DFT results

| Formula | Space group | Case | observed | Theory | Remark | Result |
|---|---|---|---|---|---|---|
| Cs4PtO4 | C2/m | - | - | r2SCAN | - | lattice constant a 10.29 Å; lattice constant b 6.713 Å; lattice constant c 6.677 Å; density 5.974 g/cm³; mean distance to the nearest neighbour 2.392 Å; β of the conventional cell 107.6 ° |
| C7BrF4N | #33 | at p = 2 GPa | C7BrF4N (Pna21): a = 14.674, b = 8.28, c = 6.137 Å (180 K, diffraction, on the paper's own axes) | HSE06+D3 | - | lattice constant a 13.78 Å; lattice constant b 8.065 Å; lattice constant c 5.985 Å; density 2.536 g/cm³; mean distance to the nearest neighbour 1.350 Å; shortest distance from Br to its first shell of neighbours 1.849 Å |
| SnY4Te4 | #12 | (100) biaxial strain, ε = -1.5% | - | r2SCAN | - | lattice constant a 14.72 Å; lattice constant b 4.315 Å; lattice constant c 10.60 Å; density 5.584 g/cm³; mean distance to the nearest neighbour 3.064 Å; shortest distance from Y to its first shell of neighbours 3.043 Å |
| ZnHg3CdTe5 | #160 | - | - | r2SCAN | - | lattice constant a 4.583 Å; lattice constant c 56.22 Å; density 6.907 g/cm³; mean distance to the nearest neighbour 2.784 Å |
| Co5IrMo2 | #38 | - | - | r2SCAN | - | lattice constant a 4.169 Å; lattice constant b 5.190 Å; lattice constant c 8.896 Å; density 11.71 g/cm³; mean distance to the nearest neighbour 2.510 Å; shortest distance from Mo to its first shell of neighbours 2.480 Å |
| La2RhPt3Sn4 | P-4m2 | - | - | r2SCAN | - | lattice constant a 4.573 Å; lattice constant c 10.77 Å; density 10.62 g/cm³; mean distance to the nearest neighbour 2.815 Å; shortest distance from Rh to its first shell of neighbours 2.654 Å; longest distance from Rh to its first shell of neighbours 2.654 Å |
| NiPdPtCr | #10 | (010) biaxial strain, ε = +0.8% | - | PBEsol | - | lattice constant a 4.557 Å; lattice constant b 2.674 Å; lattice constant c 4.683 Å; density 12.74 g/cm³; mean distance to the nearest neighbour 2.642 Å; shortest distance from Pt to its first shell of neighbours 2.642 Å |
| Al4In2P5Sb | #156 | - | - | r2SCAN | - | lattice constant a 4.050 Å; lattice constant c 19.89 Å; density 3.610 g/cm³; mean distance to the nearest neighbour 2.421 Å |
| Co3Pd4Ni | Pmm2 | - | - | PBEsol | - | lattice constant a 2.652 Å; lattice constant b 4.230 Å; lattice constant c 9.055 Å; density 10.81 g/cm³; mean distance to the nearest neighbour 2.563 Å; shortest distance from Pd to its first shell of neighbours 2.555 Å |
| Mg2Pb3SnS6 | P3m1 | - | - | PBEsol | - | lattice constant a 3.969 Å; lattice constant c 19.87 Å; density 6.009 g/cm³; mean distance to the nearest neighbour 2.800 Å |
| CoFeMn2 | #38 | (001) biaxial strain, ε = -0.5% | - | r2SCAN | - | lattice constant a 3.823 Å; lattice constant b 2.410 Å; lattice constant c 17.56 Å; density 9.222 g/cm³; mean distance to the nearest neighbour 2.334 Å; shortest distance from Co to its first shell of neighbours 2.324 Å |
| BaCaRh4In2 | P2/m | +3.6% biaxial strain in the (001) plane | - | r2SCAN | - | lattice constant a 6.162 Å; lattice constant b 4.783 Å; lattice constant c 7.257 Å; density 6.694 g/cm³; mean distance to the nearest neighbour 2.700 Å; shortest distance from In to its first shell of neighbours 2.657 Å |
| AgV3 | #221 | - | - | r2SCAN | - | lattice constant a 3.854 Å; density 7.564 g/cm³; mean distance to the nearest neighbour 2.725 Å |
| Co2PbF6 | #162 | - | - | r2SCAN | - | lattice constant a 5.376 Å; lattice constant c 5.214 Å; density 5.586 g/cm³; mean distance to the nearest neighbour 2.085 Å |
| Zr4N3 | R3m | +0.8% biaxial strain in the (0001) plane | - | r2SCAN | - | lattice constant a 3.263 Å; lattice constant c 31.92 Å; density 6.888 g/cm³; mean distance to the nearest neighbour 2.280 Å; shortest distance from Zr to its first shell of neighbours 2.246 Å; longest distance from Zr to its first shell of neighbours 2.352 Å |
| C14H8Se2 | #61 | at p = 1 GPa | C14H8Se2 (Pbca): a = 6.542, b = 9.1, c = 19.268 Å (293 K, diffraction, on the paper's own axes) | HSE06+D3 | - | lattice constant a 6.399 Å; lattice constant b 8.831 Å; lattice constant c 18.46 Å; density 2.128 g/cm³; mean distance to the nearest neighbour 1.226 Å; shortest distance from Se to its first shell of neighbours 1.867 Å |
| BiTiBaNaO6 | #216 | - | - | HSE06 | - | lattice constant a 8.063 Å; density 6.502 g/cm³; mean distance to the nearest neighbour 2.147 Å; shortest distance from Ba to its first shell of neighbours 2.851 Å; longest distance from Ba to its first shell of neighbours 2.851 Å |
| HfZrTi6N8 | Fmmm | - | - | r2SCAN | - | lattice constant a 6.132 Å; lattice constant b 8.669 Å; lattice constant c 12.25 Å; density 6.824 g/cm³; mean distance to the nearest neighbour 2.126 Å |
| TaLaBa2O6 | #148 | - | - | HSE06 | - | lattice constant a 6.138 Å; lattice constant c 14.79 Å; density 7.128 g/cm³; mean distance to the nearest neighbour 2.179 Å |
| wurtzite cadmium selenide | - | under uniaxial strain of -1.2% in the [1-100] direction | unstrained CdSe (cadmoselite, wurtzite type, P63mc): density 5.66 g/cm³ (X-ray density); unstrained CdSe (wurtzite, P63mc): a = 4.3, c = 7.007 Å | HSE06 | - | lattice constant a 4.315 Å; lattice constant c 7.107 Å; density 5.499 g/cm³; mean distance to the nearest neighbour 2.652 Å; shortest distance from Cd to its first shell of neighbours 2.652 Å; longest distance from Cd to its first shell of neighbours 2.663 Å |
| Fe3Pt4Co | #139 | - | - | PBEsol | not the ground state; doubtful | lattice constant a 3.783 Å; lattice constant c 14.86 Å; density 15.72 g/cm³; mean distance to the nearest neighbour 2.648 Å |
| TaK3SeTe3 | #160 | - | - | PBEsol | - | lattice constant a 11.95 Å; lattice constant c 6.974 Å; density 4.387 g/cm³; mean distance to the nearest neighbour 2.781 Å |
| GaCu8 | #139 | - | - | r2SCAN | - | lattice constant a 7.624 Å; lattice constant c 3.641 Å; density 9.073 g/cm³; mean distance to the nearest neighbour 2.526 Å |
| manganese ditelluride (MnTe2) | #64 | - | MnTe2 (Pa-3): density 6.15 g/cm³ (from lattice constant) | rev-vdW-DF2 | - | lattice constant a 3.781 Å; lattice constant b 6.445 Å; lattice constant c 12.62 Å; density 6.699 g/cm³; mean distance to the nearest neighbour 2.655 Å; shortest distance from Mn to its first shell of neighbours 2.655 Å |